Calculated properties

When w-boron nitride (P6_3mc, No. 186) (+2% axial strain in the [0001] direction) is calculated with DFT-PBEsol, the calculated minimum vertical band gap is 7.771 eV. As measured, BN (hexagonal (layered), P63/mmc) has a smallest direct gap of 6.42 eV (film, 300 K, photocurrent excitation spectroscopy).

We ran SevenNet-l3i5+D3(BJ) (machine-learned potential) on Na2GeO2 (P212121) and found that its wavenumber of the lowest-lying optical phonon at the Brillouin zone centre (negative if imaginary) is 58.97 cm^-1.